DFT results

We ran r2SCAN on CaSbO3 in R-3 and found that its volume is 13.6 Å³ per atom.

We ran rMS-RPBEl on Zr5PtFe4 in P4/mmm (nonmagnetic calculation) and found that its volume is 16.3 Å³ per atom.

When SrSbS4 in P-1 is calculated with r2SCAN, the volume is 25.9 Å³ per atom.

We ran PBEsol on TiSiC2 in P6_3mc and found that its volume is 11.6 Å³ per atom.

When In2B4P3Sb3 in P3m1 is calculated with r2SCAN, the volume is 19.2 Å³ per atom.

When Ga4Se3S2 in C2/m is calculated with PET-OMat-S (machine-learned potential), the volume is 21.4 Å³ per atom.

We ran HSE12 on TaCuGa2 in P4/mmm and found that its volume is 14.6 Å³ per atom.

We ran r2SCAN on Y4AlP5 in I4/m and found that its volume is 21.8 Å³ per atom.

When NaLi2MoO4 in I-4 is calculated with r2SCAN, the volume is 12.4 Å³ per atom.

When distorted-rutile niobium dioxide in I4_1/a is calculated with MACE-MPA-0 (machine-learned potential), the volume is 12.2 Å³ per atom. In experiments on NbO2 (I41/a), the volume is 11.71 Å³/atom (diffraction).

When La2YScO6 in P-6m2 (-2% uniaxial strain parallel to [0001]) is calculated with HSE06, the volume is 19.3 Å³ per atom.

When NbW6Mo in P4/mmm is calculated with PBEsol, the volume is 15.8 Å³ per atom.

When MgGeZnSe3 in P3m1 is calculated with HSE06, the volume is 20.6 Å³ per atom.

When Ti3Pt4Bi4 in I-42m (ε_biax = +1% in the (100) plane) is calculated with r2SCAN, the volume is 23.1 Å³ per atom.

We ran HSEsol on AgSbS2 in P4mm and found that its volume is 21.3 Å³ per atom. Measurements on AgSbS2 (C2/c) find a volume of 23.17 Å³/atom (diffraction).

When ordered Ba0.5Sr0.5Ga in P2_1/m is calculated with PET-MAD-S 1.6 (machine-learned potential), the volume is 37.1 Å³ per atom.

We ran PET-OMat-S (machine-learned potential) on Al4GaNP4 in Imm2 (+2% uniaxial strain parallel to [001]) and found that its volume is 18.8 Å³ per atom.

We ran r2SCAN on BaSc2FeO6 in R-3 and found that its volume is 13.3 Å³ per atom.

We ran HSE06 on SiGeS4 in I-4 and found that its volume is 23.5 Å³ per atom.

When ScIr2Cd in Fm-3m is calculated with SCAN, the volume is 16.2 Å³ per atom.

When MgLa2SiO6 in R-3 (-3.6% biaxial strain in the (0001) plane) is calculated with r2SCAN, the volume is 10.5 Å³ per atom.

We ran r2SCAN on Ag2HfSO6 in Fm-3m (pressurized to 10 GPa) and found that its volume is 10.0 Å³ per atom.

When Ta5W in P-3m1 is calculated with BEEF-vdW, the volume is 17.9 Å³ per atom.

When CaSn3Zn2O6 in Cmm2 is calculated with rev-vdW-DF2, the volume is 17.6 Å³ per atom.

We ran r2SCAN+rVV10 on Sb4S3 in R-3m (ε_biax = -1% in the (0001) plane) and found that its volume is 26.5 Å³ per atom.

When Fe3In2 in R-3m is calculated with MACE-MPA-0 (machine-learned potential), the volume is 16.4 Å³ per atom.

When C6F4I2 in P2_1/c (ε_biax = -2% in the (001) plane) is calculated with HSE06+D3, the volume is 18.6 Å³ per atom. Measurements on unstrained C6F4I2 (P21/c) find a volume of 17.39 Å³/atom (180 K, diffraction).

When SnCl2F in I4/mmm is calculated with HSE06, the volume is 29.9 Å³ per atom.

We ran r2SCAN+rVV10 on Ge2W2S3Se5 in P3m1 and found that its volume is 20.7 Å³ per atom.

We ran r2SCAN on Fr2NaLiTe2 in P-4m2 and found that its volume is 39.5 Å³ per atom.

When USSe in Pnma (+1% uniaxial strain parallel to [100]) is calculated with HSE06, the volume is 22.1 Å³ per atom.

When Sc2Ti2Ni7Pd5 in I-42m (ε_biax = +1.5% in the (001) plane) is calculated with r2SCAN, the volume is 13.5 Å³ per atom.